Electronic dielectric constant: calculated and measured

beta-In2S3: expt.: 6.5 | calculated: r²SCAN shifted to the HSE06 gap 6.26; r²SCAN 6.34
cubic SrMnO3: expt.: 7.6 (cubic perovskite, ceramic, 300 K, infrared reflectivity above the phonon frequencies) | calculated: r²SCAN+U and HSE06 7.28; r²SCAN+U shifted to the HSE06 gap 6.93; HSE06, on the structure from r²SCAN+U 7.28; HSE 7.28; r²SCAN+U with independent particles and r²SCAN+U's gap 8.76
SrSe (Fm-3m): expt.: 4.24; 4.8 (rock-salt); 4.9 (rock-salt); 4.33 (rock salt (B1)) | calculated: LDA 5.564; PBE+D3(BJ) 5.364
B3 BeTe: expt.: 7 (zinc blende, 298 K, infrared reflection) | calculated: GGA-PBE 7.482; LDA 7.5; HLE16 6.271; HSE 6.81; r²SCAN0 6.49
LiGeNbO5 (Pnma): expt.: 4.79 (single crystal, along b, polarized IR reflectance) | calculated: r²SCAN shifted to the HSE06 gap 3.64; r²SCAN 3.72; HSE 3.53
CaF2 (Fm-3m): expt.: 2.06 (fluorite, at optical frequencies); 2.05 (fluorite, 300 K, FT-IR reflectivity and transmittance with Lorentz fit) | calculated: r²SCAN 2.191; LDA 2.363; GGA-PBE 2.26; PBE0 2.1; HSE 2.1
monoclinic BaBiO3 (C2/m): expt.: 5.7; 7 (fit of reflectivity spectra); 5 (fit of reflectivity spectra) | calculated: HSE 6.97; r²SCAN 8.43; r²SCAN shifted to the HSE06 gap 7.37
filled skutterudite CeFe4P12: expt.: 31 (filled skutterudite, cubic, single crystal, infrared reflectance with Kramers-Kronig analysis); 32 (filled skutterudite, cubic, single crystal, infrared reflectance with Kramers-Kronig analysis) | calculated: r²SCAN shifted to the HSE06 gap 17.4; r²SCAN 22.56
rutile MnF2 (P42/mnm): expt.: 2.25 (rutile, single crystal, along c, infrared reflectivity) | calculated: HSE 2.28; LDA 3.46; r²SCAN+U and HSE06 2.28; r²SCAN+U with independent particles and HSE06's gap, on the r²SCAN+U structure 2.24; GGA-PBEsol 3.04
brucite Mg(OH)2 (P-3m1): expt.: 2.5 (brucite, single crystal, along c, square of measured refractive index) | calculated: HSE 2.41; LDA 2.78; r²SCAN 2.51; GGA-PBEsol 2.73; PBE0 2.41
beta-Si3N4 (P63/m): expt.: 4 | calculated: HSE 3.93; r²SCAN 4; revPBE 4.253; GGA-PBE 4.267; LDA 4.262
Bi4Ge3O12 (I-43d): expt.: 4.33 (at room temperature, by infrared reflectivity, on a single crystal); 4.335 (cubic eulytite, single crystal, 300 K, IR reflectivity) | calculated: HSE 3.87; LDA 4.7; GGA-PBE 4.53; GGA-PBEsol 4.68; r²SCAN 4.2